Calculated properties

We ran B3LYP on HgGdCsSe3 (space group Cmcm) (remark: in its own antiferromagnetic order) and found that its magnetic moment per atom is 0.00 Bohr magnetons per atom.
We ran r2SCAN on LiBaB9O15 (space group R-3c) and found that its volume per atom is 11.6 A^3/atom. When LiBaB9O15 (R-3c) is measured, the volume is 11.43 Å³/atom (diffraction).
We ran PBE+U on monazite-type lead(II) chromate and found that its elastic modulus C33 is 46.3 GPa, its elastic modulus C44 is 21.9 GPa and its elastic modulus C66 is 15.7 GPa.
We ran HSE06+D3 on ZnEuGeS4 (space group Fddd) and found that its Eu spin moment is 6.91 Bohr magnetons.
When orthorhombic YFO is calculated with revPBE, the ε(0) is 55.7.
When Co2TiGa (space group Fm-3m) is calculated with BEEF-vdW, the ΔEf is -0.48 eV atom⁻¹. In experiments on it, the formation enthalpy is -217 kJ/mol (give or take 0.027, at 298 K, by direct synthesis calorimetry).
We ran r2SCAN+D4 on barite (barium sulphate) and found that its G (polycrystalline average) is 21.7 GPa, its isotropic Young's modulus is 58.3 GPa, its Poisson coefficient ν in the isotropic approximation is 0.341, its elastic modulus C11 is 101 GPa, its elastic modulus C12 is 55.1 GPa and its elastic modulus C13 is 35.6 GPa. Measurements on it find a shear modulus of 22.8 GPa (barite), a Young's modulus of 57.8 GPa (barite, polycrystal, natural massive barite) and a Poisson's ratio of 0.31 (barite, isotropic polycrystal average).
When B2 YMg (space group Pm-3m) is calculated with revPBE, the incompressibility is 40 GPa. Measurements on it find a bulk modulus of 42 GPa (Voigt average from measured stiffnesses).
When Ca5(BO3)3F (space group Cm) is calculated with vdW-DF2, the volume per atom is 13.2 A^3/atom. Measurements on it find a volume of 12.59 Å³/atom (diffraction).
When NbBr5 (niobium(V) bromide) (space group P-1) is calculated with rev-vdW-DF2, the a-axis lattice constant is 6.493 Å, the b is 7.071 Å, the lattice parameter c is 9.621 Å, the interaxial angle alpha is 108.92 degrees, the β is 90.86 degrees and the angle between the a and b axes is 116.20 degrees.
We ran PBE0 on rock-salt stannous telluride (structure from r2SCAN relaxation) and found that its computed minimum direct energy gap is 0.73 eV. When it is measured, the band gap is 0.3 eV (rock-salt, 0 K, direct).
When geversite (platinum diantimonide) is calculated with LAK, the incompressibility is 92 GPa.